| Compound | Symmetry | Case | Functional | Remark | Result | lab value |
|---|---|---|---|---|---|---|
| CdNa2STe | P3m1, trigonal | under +1.12% shear between [1-100] and [0001] | r2SCAN | - | energy difference ΔE with respect to the unstrained lattice 0.154 meV per atom; τ_shear 0.167 GPa | - |
| VZrHfN2 | R3m, rhombohedral | keeping the HfZrNbN2 lattice | r2SCAN | - | mean NN distance 2.211 angstrom; mean bond length between the V site and its 3 nearest neighbours 2.113 angstrom | - |
| cubic titanium(IV) sulfide | Fd-3m, cubic | (110) plane strained biaxially by -0.75% | GFN1-xTB (tight binding) | without LO-TO splitting | highest Γ-point phonon frequency 337 cm^-1 | - |
| boron nitride | Fmm2, orthorhombic | under +3.6% shear between [001] and [010] | BEEF-vdW | doubtful: it relaxed to a cell whose proportions differ from the given one's by over 8%; without LO-TO splitting | highest Γ-point phonon frequency 1334 cm^-1 | unstrained BN (hexagonal, AA' stacking, P63/mmc): highest zone-centre phonon 1367 cm⁻¹ (infrared spectroscopy) |
| tungstenite (tungsten disulphide) | P6_3/mmc, hexagonal | uniaxial [1-100] strain of -4.5% | rev-vdW-DF2 | doubtful: two programs disagree under rev-vdW-DF2 | phonon thermal conductivity along the c-axis at 300 K 2.624 W/m·K | unstrained WS2 (P63/mmc): thermal conductivity 2.9 W/(m K) (along c, 295 K, frequency-domain thermoreflectance) |
| AlTi2C | R-3m, rhombohedral | (11-20) plane strained biaxially by -1.5% | HISS | - | electronic density of states near the Fermi level (within about 0.2 eV) 0.228 states/eV per atom; mean carrier speed at the Fermi energy 6.182 10⁵ m/s; energy difference ΔE with respect to the unstrained lattice 7.364 meV per atom; mean in-plane stress σ_∥ (positive = tensile) -5.913 GPa | - |
| Ag3Ti | P6_3/mmc, hexagonal | - | optB88-vdW | - | net magnetization 0.27 μB/atom | - |
| BiLaNa2TeS3 | Pm, monoclinic | uniaxial [001] strain of +1%, laterally clamped | evGW@r2SCAN | - | calculated band gap 3.12 eV | - |
| V3Co4Zn | R-3m | - | r2SCAN | - | ρ 8.007 g/cc; mean NN distance 2.435 angstrom; length of lattice vector a 4.051 angstrom; lattice parameter c 19.87 angstrom; first-shell ⟨d⟩ at the V site 2.603 angstrom | - |
| Ca4SbTe2Cl | I4/mmm, tetragonal | - | PET-MAD-S 1.6 (machine-learned potential) | - | shear modulus (VRH average) 24.95 GPa; polycrystalline Young's modulus (Hill) 60.37 GPa; C11 89.05 GPa; C12 13.66 GPa; C13 13.63 GPa; C33 58.00 GPa | - |
| Al5N2P2Sb | R3m | +1.5% uniaxial strain along [11-20] | r2SCAN | doubtful | electronic density of states near the Fermi level (within about 0.2 eV) 0.169 states/eV per atom | - |
| K6O2S | P-31m, trigonal | under 6 GPa pressure | r2SCAN | - | lowest ω_opt(Γ) (< 0 if imaginary) -122.1 cm^-1 | - |